formula	symmetry	case	theory	remark	result	observed
InLiO	P4/mmm, #123	-	PBE	-	volume 13.8 Å³/atom	-
cubic double perovskite strontium zinc tungstate	-	under an applied pressure of 2 GPa	HSE06@PBE	-	calculated band gap 4.87 eV	-
fluorite-type cobalt disilicide	-	under an applied pressure of 6 GPa	PBEsol	-	density of states within about 0.2 eV of the Fermi level 0.326 states/eV per atom; mean Fermi velocity 7.747 10⁵ m/s; Drude plasma energy (mean over directions) 6.593 eV; resistivity times mean free path, ρλ (mean over directions) 9.048 10⁻¹⁶ Ω m²	CoSi2 (Fm-3m) at ambient pressure: plasma energy 5.8 eV (optical)
Ru2GeSi	P21/m	-	PBE	-	volume 14.5 Å³/atom	-
Cd2SSe	P-4m2	+2% uniaxial strain along [100]	PBE	-	lattice constant c 5.978 Å; density 4.969 g/cm³; mean distance to the nearest neighbour 2.610 Å; shortest distance from Cd to its first shell of neighbours 2.587 Å; longest distance from Cd to its first shell of neighbours 2.678 Å; mean transverse strain -0.698 %	-
AgCr<sub>3</sub>O<sub>8</sub>Y	P3m1, #156	-	r²SCAN	-	magnetic moment 0.46 μB/atom	-
FeCoNi	I4mm	-	PBEsol	-	volume 10.6 Å³/atom	-
ordered In<sub>0.5</sub>Ga<sub>0.25</sub>Al<sub>0.25</sub>P	Pm, #6	-	PBEsol	-	density 4.129 g/cm³; mean distance to the nearest neighbour 2.404 Å; lattice constant a 6.567 Å; lattice constant b 3.984 Å; lattice constant c 6.921 Å; β of the conventional cell 90.03 °	-
W3MoSi8	C2/m	+3% biaxial strain in the (001) plane, other dimensions held	PBEsol	-	calculated band gap 0.00 eV	-
NaBa2Ni3O6	Fmmm	-	r²SCAN	-	magnetic moment 0.00 μB/atom	-
NbWCN	P3m1	-1.2% biaxial strain in the (0001) plane	PET-OMAD-S (machine-learned potential)	-	energy relative to the unstrained cell 5.512 meV/atom; mean in-plane stress, positive in tension -7.035 GPa	-
O<sub>6</sub>RuSr<sub>2</sub>Ti	I4/m, #87	-	PBEsol	-	volume 11.8 Å³/atom	-
gallium nitride	-	under biaxial strain of +1.2% in the (11-20) plane	PBE	-	strain normal to the (11-20) plane -0.659 %	-
HfK<sub>2</sub>O<sub>4</sub>Pb	P-3m1, #164	-	r²SCAN	-	formation energy -1.66 eV/atom	-
AgBr<sub>2</sub>K	P-3m1, #164	-	PET-MAD-S 1.6 (machine-learned potential)	-	shear modulus (Hill average) 8.68 GPa; Young's modulus (Hill average) 23.45 GPa; elastic constant C11 38.54 GPa; elastic constant C12 20.38 GPa; elastic constant C13 18.40 GPa; elastic constant C33 44.88 GPa	-
PtS<sub>2</sub>Se<sub>2</sub>Zr	Pm, #6	-	LDA	-	calculated band gap 0.29 eV	-
ordered SrTi<sub>0.5</sub>Zr<sub>0.5</sub>O<sub>3</sub>	P4/mmm, #123	-	PBE	-	density 5.063 g/cm³; mean distance to the nearest neighbour 2.157 Å; lattice constant a 4.079 Å; lattice constant c 8.088 Å; mean distance from the Zr site to its 6 nearest neighbours 2.065 Å	-
CdI2-type titanium ditelluride	-	at the lattice parameters of HfTe<sub>2</sub>	PBE+D3(BJ)	-	calculated band gap 0.00 eV	unstrained TiTe2 (P-3m1): band gap 0 eV (metallic, no gap)
MnFe3Ge8	C222	+1% uniaxial strain along [010]	LDA	-	density of states within about 0.4 eV of the Fermi level 0.589 states/eV per atom; spin polarisation near the Fermi level -19.85 %; largest spin moment on one atom 1.162 μB; energy relative to the unstrained cell 1.045 meV/atom; uniaxial stress, positive in tension 2.534 GPa	-
GePtZr	F-43m, #216	-	PET-OMat-S (machine-learned potential)	-	volume 19.9 Å³/atom	GePtZr (Pnma): volume 16.91 Å³/atom (295 K, diffraction)
AgGaOTe	R3m, #160	-	PBEsol	-	density of states within about 0.2 eV of the Fermi level 0.307 states/eV per atom	-
CoFe<sub>6</sub>Pt	P4/mmm, #123	-	PBEsol	-	density of states within about 0.2 eV of the Fermi level 0.646 states/eV per atom; spin polarisation near the Fermi level -36.17 %; largest spin moment on one atom 2.685 μB	-
alpha-H<sub>2</sub>LiN	I-4, #82	under an applied pressure of 6 GPa	PBEsol	-	change in volume -14.03 %	-
Ge<sub>3</sub>LaMo	P6<sub>3</sub>/mmc, #194	-	PBE	-	volume 20.1 Å³/atom	-
Mo<sub>3</sub>Nb<sub>3</sub>W	R3m, #160	-	r²SCAN	-	lattice constant a 3.077 Å; lattice constant c 43.83 Å; density 10.40 g/cm³; mean distance to the nearest neighbour 2.708 Å; shortest distance from Nb to its first shell of neighbours 2.719 Å; longest distance from Nb to its first shell of neighbours 3.077 Å	-
NbS<sub>2</sub>Te<sub>2</sub>Zr	P-6m2, #187	-	optB88-vdW	-	volume 24.6 Å³/atom	-
palladium diselenide	Pa-3, #205	-	PBEsol	-	volume 19.9 Å³/atom	PdSe2 (Pbca): volume 21.20 Å³/atom (diffraction)
ordered HgS<sub>0.8</sub>Se<sub>0.2</sub>	R3m, #160	-	Stillinger-Weber (force field)	-	volume 25.7 Å³/atom	-
titanium monosulfide	R-3m, #166	-	MACE-MPA-0 (machine-learned potential)	doubtful: it relaxed to a cell whose proportions differ from the given one's by over 8%	formation energy -1.37 eV/atom	TiS (P63/mmc): formation enthalpy -65 kcal/mol, or -1.41 eV/atom (298 K)
SnReSe4	P2/m	pressure: 1.5 GPa	rev-vdW-DF2	-	calculated band gap 0.00 eV	-
cesium lead iodide	Amm2, #38	-	PBE+D3(BJ)	-	calculated band gap 1.27 eV	-
α-cristobalite silica	P4<sub>1</sub>2<sub>1</sub>2, #92	+1% uniaxial deformation along [110]	BKS (force field)	-	energy relative to the unstrained cell 0.258 meV/atom; uniaxial stress, positive in tension 0.540 GPa	-